1. CdZn7Se8 (space group #216): r²SCAN with independent particles and HSE06's gap, at long wavelengths long-wavelength birefringence in the independent-particle approximation 0.000, n(0) (IPA) 2.47
2. CuFeO3 (space group #148), (2-1-13) surface plane: r²SCAN+U E_surf 1.4 J m-2
3. CuPdSbS3 (space group #19): r2SCAN meta-GGA bulk modulus B0 55 GPa
4. Y2AgZn16 (space group R3m), (0001) surface: r2SCAN meta-GGA E_surf 1.1 J m-2
5. LaTaON2 (space group #69): r²SCANh ΔHf -2.2 eV/atom
6. Ba4Nd4Zn3PtO15 (space group #186): r²SCAN+rVV10 cell volume per atom 15 Å³/atom; vs experiment: volume 15.08 Å³/atom (diffraction)
7. NaNb2O4(AsO4) (space group #14): r2SCAN meta-GGA cell volume per atom 13 Å³/atom
8. NaB3H8 (space group #59), (0 1 0) surface plane: r²SCAN+rVV10 ionisation energy 7.5 eV
9. In3GaO6 (space group #148): HSE06 hybrid DFT calculated band gap 3.0 eV
10. YRh3Si2 (space group Imma): r²SCAN with the coupling to phonons r2SCAN electronic specific heat coefficient γ, including any spin-orbit correction 2.47 mJ/(mol K²)
11. Pd6Ag3As (space group C2/m), no spin: r2SCAN meta-GGA cell volume per atom 16 Å³/atom
12. MgCdSe2 (space group #115): HSE06 hybrid DFT calculated Eg^dir 2.49 eV, bandgap calculated with spin–orbit coupling (SOC) 2.36 eV